DFT results

Compound, Space group, Method, Mean atomic volume [Å³/atom], observed
cubic ordered Sc0.25Ga0.75N, Pm-3m, DFT (PBE), 10.4, -
cubic CsF3Zn, Pm-3m, PBEsol+U, 14.4, -
tetragonal Cs3O8Ta, I-42m, MACE-MPA-0 (machine-learned potential), 20.0, -
fluorite-type CoSi2, -, SevenNet-l3i5 (machine-learned potential), 12.9, volume = 12.87 Å³/atom (diffraction)
orthorhombic TaV, Cmmm, DFT (PBE), 16.1, -
6R-I2Pb, R-3m, PBE+D3(BJ), 42.1, volume = 41.84 Å³/atom (diffraction)
orthorhombic Cl2N2TiZr, Pmm2, PBE+D3(BJ), 18.1, -
cubic ordered In0.25Ga0.75Sb, P-43m, PET-MAD-S 1.6 (machine-learned potential), 30.4, -
tetragonal BaHf2O6Pb, P4/mmm, DFT (PBEsol), 14.1, -
tetragonal Ge3PbSi2, I-4m2, DFT (PBE), 25.2, -
tetragonal As4Ga3In2P, I-4m2, PET-OMat-S (machine-learned potential), 25.5, -
orthorhombic Al2O5Si, Cmcm, DFT (PBEsol), 9.4, "Al2O5Si (P-1): volume = 9.17 Å³/atom (298 K, diffraction)"
trigonal ordered In0.5Ga0.5O, P3m1, PBE+D3(BJ), 16.1, -
orthorhombic In3P2Sb, Imm2, DFT (r2SCAN), 28.6, -
orthorhombic AuCuSn8, C222, DFT (PBEsol), 24.1, -
trigonal GeO8Ti3, P3m1, DFT (PBEsol), 23.4, -